tetragonal UAsS (#129) by HISS -> maximum local spin moment 2.403 μ_B [measured: ordered moment = 1.24 μB (for U, 4 K, neutron powder diffraction)]
La2AlSi (Amm2), neutral Al interstitial, 48-atom cell, from the pure elements by r²SCAN+SOC -> defect formation energy 1.95 eV
ZrAuZn2 (F-43m) by PET-OMat-S (machine-learned potential) -> polycrystalline longitudinal elastic wave velocity vl 3.805 km/s, polycrystalline shear wave velocity 1.552 km/s, Debye temperature (elastic) 201.9 K
tetragonal GaCuMg6O8 (#123), neutral Ga-on-Mg antisite (Ga(Mg)) (site 2 of 3), 32 atoms per supercell by DFT-r2SCAN -> mean outward displacement of first-shell atoms from the defect site 0.075 Å, maximum change in position of a host atom 0.307 Å
cubic FeWV2 (#225), Mn substitutional on vanadium (Mn(V)), 1 in every 16 substituted by DFT-PBEsol -> DOS within ~0.4 eV of EF 0.859 states/eV per atom, DOS spin polarization near EF 12.21 %, net spin magnetic moment per cell 2.685 μ_B, maximum local spin moment 1.540 μ_B
hexagonal HfSiC2 (#186), B substitutional on Si (B(Si)) (site 2 of 2), 1 in every 12 substituted by DFT-r2SCAN -> a 3.287 Å, c-axis lattice parameter 22.13 Å, average bond length at the dopant site (4 nearest neighbors) 1.881 Å, relative change in mean atomic volume -0.967 %
cubic Ru2MnAs (#225), (110) surface plane, 8.4 Å thick film by DFT-PBEsol -> avg. NN distance rNN 2.497 Å, film thickness (nucleus to nucleus) 6.596 Å, shortest interatomic distance d_min 2.425 Å
orthorhombic GaZn3Cu (#63) by DFT (LDA) -> volume 13.7 Å^3/atom